{"compound": "Rb5Gd2Sc3O10", "space_group": "P2/c", "method": "an estimate of Ce³⁺'s light (r2SCAN+U ΔSCF and a learned potential's force constants)", "estimated Stokes shift of Ce³⁺ [eV]": 0.34, "estimated width of each of Ce³⁺'s two emission bands at 300 K [meV]": 257}
{"compound": "Rb3GdSc2O6", "space_group": "C2/m", "method": "an estimate of Ce³⁺'s light (r2SCAN+U ΔSCF and a learned potential's force constants)", "estimated Stokes shift of Ce³⁺ [eV]": 0.32, "estimated width of each of Ce³⁺'s two emission bands at 300 K [meV]": 249}
{"compound": "Na3LaH2O2", "space_group": "Pmma", "method": "an estimate of Ce³⁺'s light (PBEsol ΔSCF and a learned potential's force constants)", "estimated Stokes shift of Ce³⁺ [eV]": 0.52, "estimated width of each of Ce³⁺'s two emission bands at 300 K [meV]": 309}
{"compound": "gamma-Ca2SiO4", "space_group": "Pnma", "method": "an estimate of Ce³⁺'s light (PBEsol ΔSCF and a learned potential's force constants)", "estimated Stokes shift of Ce³⁺ [eV]": 0.37, "estimated width of each of Ce³⁺'s two emission bands at 300 K [meV]": 252}
{"compound": "YAlBr6", "space_group": "C2/c", "method": "an estimate of Ce³⁺'s light (r2SCAN+U ΔSCF and a learned potential's force constants)", "estimated Stokes shift of Ce³⁺ [eV]": 0.09, "estimated width of each of Ce³⁺'s two emission bands at 300 K [meV]": 113}
{"compound": "LiCaMgSiN3", "space_group": "C2/m", "method": "an estimate of Ce³⁺'s light (PBEsol ΔSCF and a learned potential's force constants)", "estimated Stokes shift of Ce³⁺ [eV]": 0.26, "estimated width of each of Ce³⁺'s two emission bands at 300 K [meV]": 218}
{"compound": "Lu2Si3O3N4", "space_group": "P-421m", "method": "an estimate of Ce³⁺'s light (PBEsol ΔSCF and a learned potential's force constants)", "estimated Stokes shift of Ce³⁺ [eV]": 0.22, "estimated width of each of Ce³⁺'s two emission bands at 300 K [meV]": 205}
{"compound": "monocalcium aluminate", "space_group": "Pnma", "method": "an estimate of Ce³⁺'s light (PBEsol ΔSCF and a learned potential's force constants)", "estimated Stokes shift of Ce³⁺ [eV]": 0.30, "estimated width of each of Ce³⁺'s two emission bands at 300 K [meV]": 231}
{"compound": "SrHfSiO5", "space_group": "C2/c", "method": "an estimate of Ce³⁺'s light (r2SCAN+U ΔSCF and a learned potential's force constants)", "estimated Stokes shift of Ce³⁺ [eV]": 0.27, "estimated width of each of Ce³⁺'s two emission bands at 300 K [meV]": 222}
{"compound": "Y2Si3O3N4", "space_group": "P-421m", "method": "an estimate of Ce³⁺'s light (PBEsol ΔSCF and a learned potential's force constants)", "estimated Stokes shift of Ce³⁺ [eV]": 0.19, "estimated width of each of Ce³⁺'s two emission bands at 300 K [meV]": 192}
{"compound": "Cs2NaGdHF5", "space_group": "P3m1", "method": "an estimate of Ce³⁺'s light (r2SCAN+U ΔSCF and a learned potential's force constants)", "estimated Stokes shift of Ce³⁺ [eV]": 0.38, "estimated width of each of Ce³⁺'s two emission bands at 300 K [meV]": 309}
{"compound": "Rb2GdScO4", "space_group": "P-31m", "system": "site: Gd1", "method": "an estimate of Ce³⁺'s light (PBEsol ΔSCF and a learned potential's force constants)", "estimated Stokes shift of Ce³⁺ [eV]": 0.22, "estimated width of each of Ce³⁺'s two emission bands at 300 K [meV]": 205}
{"compound": "BaSrLaAlS5", "space_group": "Ima2", "method": "an estimate of Ce³⁺'s light (PBEsol ΔSCF and a learned potential's force constants)", "estimated Stokes shift of Ce³⁺ [eV]": 0.20, "estimated width of each of Ce³⁺'s two emission bands at 300 K [meV]": 175}
{"compound": "Gd12Al17Si3O45N3", "space_group": "P1", "system": "site: Gd1", "method": "an estimate of Ce³⁺'s light (PBEsol ΔSCF and a learned potential's force constants)", "estimated Stokes shift of Ce³⁺ [eV]": 0.30, "estimated width of each of Ce³⁺'s two emission bands at 300 K [meV]": 239}
{"compound": "Li3Ca2PN4", "space_group": "P21/m", "method": "an estimate of Ce³⁺'s light (r2SCAN+U ΔSCF and a learned potential's force constants)", "remark": "in a strongly distorted host", "estimated Stokes shift of Ce³⁺ [eV]": 0.55, "estimated width of each of Ce³⁺'s two emission bands at 300 K [meV]": 309}
{"compound": "Rb4Sr2ZrNbO7N", "space_group": "Pc", "method": "an estimate of Ce³⁺'s light (r2SCAN+U ΔSCF and a learned potential's force constants)", "estimated Stokes shift of Ce³⁺ [eV]": 0.33, "estimated width of each of Ce³⁺'s two emission bands at 300 K [meV]": 242}
{"compound": "LuY2AlO6", "space_group": "P21/c", "method": "an estimate of Ce³⁺'s light (r2SCAN+U ΔSCF and a learned potential's force constants)", "estimated Stokes shift of Ce³⁺ [eV]": 0.54, "estimated width of each of Ce³⁺'s two emission bands at 300 K [meV]": 296}
{"compound": "La3YO6", "space_group": "Ibca", "method": "an estimate of Ce³⁺'s light (r2SCAN+U ΔSCF and a learned potential's force constants)", "estimated Stokes shift of Ce³⁺ [eV]": 0.56, "estimated width of each of Ce³⁺'s two emission bands at 300 K [meV]": 321}
{"compound": "Ba4Lu2ScHO7I2", "space_group": "I4mm", "method": "an estimate of Ce³⁺'s light (PBEsol ΔSCF and a learned potential's force constants)", "estimated Stokes shift of Ce³⁺ [eV]": 0.27, "estimated width of each of Ce³⁺'s two emission bands at 300 K [meV]": 261}
{"compound": "Rb4SrGd2ThO8", "space_group": "C2/m", "method": "an estimate of Ce³⁺'s light (r2SCAN+U ΔSCF and a learned potential's force constants)", "estimated Stokes shift of Ce³⁺ [eV]": 0.35, "estimated width of each of Ce³⁺'s two emission bands at 300 K [meV]": 251}
{"compound": "Ca3MgHfSi3O12", "space_group": "Ia-3", "method": "an estimate of Ce³⁺'s light (r2SCAN+U ΔSCF and a learned potential's force constants)", "estimated Stokes shift of Ce³⁺ [eV]": 0.32, "estimated width of each of Ce³⁺'s two emission bands at 300 K [meV]": 240}
{"compound": "BaMgBeAl2N4", "space_group": "I4/m", "method": "an estimate of Ce³⁺'s light (PBEsol ΔSCF and a learned potential's force constants)", "estimated Stokes shift of Ce³⁺ [eV]": 0.13, "estimated width of each of Ce³⁺'s two emission bands at 300 K [meV]": 154}
{"compound": "Ca18Ac9P8NBr36", "space_group": "P3m1", "method": "an estimate of Ce³⁺'s light (r2SCAN+U ΔSCF and a learned potential's force constants)", "estimated Stokes shift of Ce³⁺ [eV]": 0.40, "estimated width of each of Ce³⁺'s two emission bands at 300 K [meV]": 264}
{"compound": "K3GdI6", "space_group": "C2", "method": "an estimate of Ce³⁺'s light (PBEsol ΔSCF and a learned potential's force constants)", "estimated Stokes shift of Ce³⁺ [eV]": 0.13, "estimated width of each of Ce³⁺'s two emission bands at 300 K [meV]": 139}
{"compound": "Sr3GdB3N6", "space_group": "R-3m", "method": "an estimate of Ce³⁺'s light (PBEsol ΔSCF and a learned potential's force constants)", "estimated Stokes shift of Ce³⁺ [eV]": 0.24, "estimated width of each of Ce³⁺'s two emission bands at 300 K [meV]": 217}
{"compound": "NaLi2SrCaPN4", "space_group": "P21", "system": "site: Sr", "method": "an estimate of Ce³⁺'s light (r2SCAN+U ΔSCF and a learned potential's force constants)", "estimated Stokes shift of Ce³⁺ [eV]": 0.37, "estimated width of each of Ce³⁺'s two emission bands at 300 K [meV]": 247}
{"compound": "YAl3S6", "space_group": "P-31c", "method": "an estimate of Ce³⁺'s light (r2SCAN+U ΔSCF and a learned potential's force constants)", "estimated Stokes shift of Ce³⁺ [eV]": 0.13, "estimated width of each of Ce³⁺'s two emission bands at 300 K [meV]": 146}
{"compound": "Li2LaAlO4", "space_group": "P3121", "method": "an estimate of Ce³⁺'s light (PBEsol ΔSCF and a learned potential's force constants)", "estimated Stokes shift of Ce³⁺ [eV]": 0.33, "estimated width of each of Ce³⁺'s two emission bands at 300 K [meV]": 243}